Simulation summary

Task: estimate the r2SCAN result for Sc3InN4 (space group C2/c) (+3% biaxial strain in the (001) plane).
Answer: lattice constant a 11.45 Å, lattice constant b 6.633 Å, lattice constant c 5.532 Å, density 5.149 g/cm³, mean distance to the nearest neighbour 2.266 Å and shortest distance from N to its first shell of neighbours 2.240 Å

Task: estimate the PBEsol result for Co7Mo2Nb4 (space group R3m) (+1.2% isotropic strain within the (0001) plane).
Answer: density of states within about 0.4 eV of the Fermi level 1.242 states/eV per atom, spin polarisation near the Fermi level -5.56 %, largest spin moment on one atom 1.001 μB, energy relative to the unstrained cell 4.911 meV/atom and mean in-plane stress, positive in tension 5.337 GPa

Q: What does rVV10 give for C6H8Al2O4 (space group P-1)?
A: The lattice constant a is 4.991 Å, the lattice constant b is 5.058 Å, the lattice constant c is 8.245 Å, the density is 1.675 g/cm³, the mean distance to the nearest neighbour is 1.156 Å and the shortest distance from Al to its first shell of neighbours is 1.757 Å.

Task: estimate the OFR2 result for PtNi3Y4 (space group P4/mmm).
Answer: density of states within about 0.2 eV of the Fermi level 0.636 states/eV per atom

Q: What does GW (G₀W₀@r2SCAN) give for InLi2NaF6 (space group R3)?
A: The calculated smallest direct gap is 9.502 eV.

Q: What does LDA give for C4H4O2 (space group P21) (remark: doubtful)?
A: The hole mass (harmonic mean over directions) is 2.826 m_e.

Q: What does SCAN+rVV10 give for Ni4CoPt (space group Pmmm)?
A: The net moment is 0.88 μB/atom.

Q: What does HSE06 give for WCuRbO4 (space group I-4) (+3% isotropic strain within the (001) plane)?
A: The strain normal to the (001) plane is -2.405 %.

Task: estimate the PBEsol result for bismuth nickel oxide (space group R3c) (uniaxial strain ∥ [0001]: +2%).
Answer: volume 11.2 Å³/atom

In the lab, RhGe (Pnma) shows a volume of 15.01 Å³/atom (diffraction).
Task: estimate the r2SCAN result for orthorhombic rhodium monogermanide.
Answer: volume 15.1 Å³/atom

Q: What does PBEsol+DMFT give for Hf4CrFe3 (space group P4/mmm)?
A: The largest lasting moment of a d shell in the paramagnet is 1.459 μB, the largest instantaneous moment of a d shell is 2.407 μB and the mass enhancement of the quasiparticles is 1.990.

Q: What does HSE06 give for Co2RuSi4 (space group R-3m)?
A: The density of states within about 0.2 eV of the Fermi level is 0.296 states/eV per atom.

Q: What does rSCAN give for Zr2S3 (space group C2/m) (uniaxially strained by -2.25% along [100], zero transverse strain)?
A: The density of states within about 0.2 eV of the Fermi level is 0.451 states/eV per atom.

Task: estimate the r2SCAN result for MgIr2Ga2 (space group P4/mbm) (at 1.5 GPa).
Answer: lattice constant a 7.214 Å, lattice constant c 2.875 Å, density 12.17 g/cm³, mean distance to the nearest neighbour 2.576 Å, shortest distance from Mg to its first shell of neighbours 2.808 Å and longest distance from Mg to its first shell of neighbours 3.061 Å

Q: What does PBEsol give for Ga2CdGeAs4 (space group I-42m)?
A: The bulk modulus is 65 GPa.

Q: What does PBEsol give for Ba2Ni2Pd2Sb3 (space group I-4m2) (remark: without LO-TO splitting)?
A: The top optical phonon is 216 cm-1.

Task: estimate the r2SCAN0 result for TaNaO2 (space group P63/mmc).
Answer: volume 10.7 Å³/atom

Task: estimate the MACE-MPA-0 (machine-learned potential) result for Sc4HfNi5 (space group P4/mmm).
Answer: shear modulus (Hill average) 45.72 GPa, Young's modulus (Hill average) 120.4 GPa, elastic constant C11 182.4 GPa, elastic constant C12 75.52 GPa, elastic constant C13 73.25 GPa and elastic constant C33 175.8 GPa

Task: estimate the BEEF-vdW result for RuMnCaSi2 (space group I-4m2) (collinear up-up-down state).
Answer: density of states within about 0.4 eV of the Fermi level 0.629 states/eV per atom, spin polarisation near the Fermi level -4.02 %, largest spin moment on one atom 2.393 μB and energy relative to the parallel start 132.0 meV per Mn atom

Q: What does PET-OMat-S+D3(BJ) (machine-learned potential) give for In2LiAgTe4 (space group P1)?
A: The shear modulus (Hill average) is 10.26 GPa, the Young's modulus (Hill average) is 27.70 GPa, the highest zone-centre vibration of the computed cell is 388.4 cm⁻¹, the energy relative to the I-4 order is 29.54 meV/atom, the Poisson's ratio (Hill average) is 0.349 and the longitudinal speed of sound in a polycrystal is 2.853 km/s.

Task: estimate the HSE06 result for Hf3In2N4 (space group P-3m1).
Answer: energy of formation -0.54 eV/atom

Task: estimate the PET-OMat-S (machine-learned potential) result for Be4KAs3 (space group P4/mmm).
Answer: lowest optical phonon at the zone centre (negative if imaginary) 78.51 cm⁻¹

Task: estimate the LDA result for Co2MgF6 (space group P-31m).
Answer: energy of formation -2.60 eV/atom

Q: What does HSE06 give for MoAu5 (space group P-62m) (remark: doubtful: the run may have ended in a false, metastable or unconverged electronic or spin state)?
A: The volume is 17.1 Å³/atom.